First-principles data

orthorhombic In₅GaP₄Sb₂ in C222, #21, +1% uniaxial strain along [010] / HSE06 hybrid DFT / calculated smallest direct gap: 0.625 eV / energy relative to the unstrained cell: 0.506 meV/atom / uniaxial stress, positive in tension: 0.594 GPa
cubic Ge₃As₄ in P-43m, #215 / r2SCAN0 / calculated smallest direct gap: 1.438 eV
Cs2PbCl2Br2 in I4/mmm / HSE06 hybrid DFT / calculated smallest direct gap: 3.286 eV
tetragonal Ga₂AlN₃ in I-4m2, #119, at 10 GPa / B3LYP / calculated smallest direct gap: 4.573 eV [experimental value: Ga2AlN3 (alloy, P63mc): band gap 4.09 eV (film, photoluminescence peak)]
hexagonal YHBrI in P6₃mc, #186, +2% uniaxial strain along [0001] / RS-DDH / calculated smallest direct gap: 4.821 eV
zinc blende MgTe / PBEsol+D3(BJ) / calculated smallest direct gap: 2.570 eV [experimental value: band gap 3.4 eV (zincblende, direct, low temperature)]
monoclinic Na₂Ga₂S₃Se in C2, #5 / HISS / calculated smallest direct gap: 4.128 eV / hole mass (harmonic mean over directions): 0.644 m_e / shear modulus (Hill average): 15.09 GPa / Young's modulus (Hill average): 40.10 GPa / Poisson's ratio (Hill average): 0.328 / longitudinal speed of sound in a polycrystal: 4.309 km/s
tetragonal YCuOSe in P4/nmm, #129 / DFT-LDA / calculated smallest direct gap: 1.097 eV [experimental value: optical gap 2.58 eV (polycrystal, bulk)]
trigonal K₂CuIrH₆ in P-3m1, #164 / PBEsol0+SOC / calculated smallest direct gap: 3.934 eV
rhombohedral CsKH₂ in R3m, #160, on the lattice of CsRbH2 / r2SCAN meta-GGA / calculated smallest direct gap: 3.155 eV
pyrite-type CdO₂, -3.6% biaxial strain in the (110) plane, other dimensions held / HSE06 hybrid DFT / calculated smallest direct gap: 3.371 eV / energy relative to the unstrained cell: 30.20 meV/atom / mean in-plane stress, positive in tension: -11.62 GPa
Cd4SbAsBr2 in I-4, on the lattice of Cd4SbAsI2 / r2SCAN meta-GGA / calculated smallest direct gap: 0.928 eV
PbCdSe2 in P-4m2 / MN15-L / calculated smallest direct gap: 1.121 eV
tetragonal NaBa₄CuC₂O₁₀ in I-42m, #121, at 3 GPa / DD-RSH-CAM / calculated smallest direct gap: 5.812 eV
tetragonal B₃N₂P in I-4m2, #119 / HSE06@PBE / calculated smallest direct gap: 2.542 eV
YCd2SbO6 in R3, +2.25% shear strain between [0001] and [11-20] / DFT (PBEsol) / calculated smallest direct gap: 1.848 eV
rhombohedral MgCdZn₃S₅ in R3m, #160, +2% uniaxial strain along [1-100], other dimensions held / DFT-LDA / calculated smallest direct gap: 1.381 eV
rhombohedral CaSe in R3m, #160, on the lattice of SrSe / GW (G0W0 from HSE06) / calculated smallest direct gap: 3.736 eV [experimental value: unstrained CaSe (Fm-3m): smallest direct gap 4.9 eV]
tetragonal CaTa₂O₆ in P4/mmm, #123 / HSE06 hybrid DFT / calculated smallest direct gap: 4.297 eV
rhombohedral PtSn₃S₇Se in R3m, #160 / HSE12 / calculated smallest direct gap: 1.918 eV
rhombohedral CdIn₄P₄Se in R3m, #160, on the lattice of CdGa4P4Se / M06-2X / calculated smallest direct gap: 4.683 eV
tetragonal InGaN₂ in I-42d, #122, +1% biaxial strain in the (001) plane, other dimensions held / HLE16 / calculated smallest direct gap: 1.123 eV [experimental value: In0.5Ga0.5N (alloy, wurtzite, P63mc): band gap 1.75 eV (film, 295 K, optical absorption)]
3R-WS₂ / HSE06+D3(BJ) / calculated smallest direct gap: 2.527 eV [experimental value: smallest direct gap 2.06 eV (3R, 77 K, A exciton transition energy, exciton binding not added)]
monoclinic GaBr₂I in C2/m, #12 / HISS / calculated smallest direct gap: 2.782 eV
rhombohedral NaIrS₂ in R3m, #160 / DFT (PBEsol) / calculated smallest direct gap: 0.947 eV
monoclinic Ge₃S₅Se in Cm, #8 / DFT-LDA (remark: doubtful: the gap is so narrow that the bands may be crossed or inverted) / calculated smallest direct gap: 0.187 eV
InAl3PSb3 in R3m / DFT (PBEsol) / calculated smallest direct gap: 0.782 eV
CdI2-type HfSe₂, +0.8% uniaxial strain along [1-100] / DD-PBE0 / calculated smallest direct gap: 1.999 eV [experimental value: unstrained HfSe2 (1T, P-3m1): smallest direct gap 2.02 eV (reflectivity)]
monoclinic Al₃Tl₂P₃S₃ in Pm, #6 / DD-RSH-CAM / calculated smallest direct gap: 2.231 eV
trigonal Hf₂TiSiC₄ in P3m1, #156, at 8 GPa / r2SCAN meta-GGA / calculated smallest direct gap: 1.274 eV
trigonal MgHg₃S₄ in P3m1, #156, +2.25% shear strain between [1-100] and [0001] / r2SCAN meta-GGA / calculated smallest direct gap: 0.423 eV
trigonal HfZrPtSe₆ in P3m1, #156, +2.25% shear strain between [11-20] and [1-100] / HSE06+D3(BJ) (remark: doubtful: the gap is so narrow that the bands may be crossed or inverted) / calculated smallest direct gap: 1.034 eV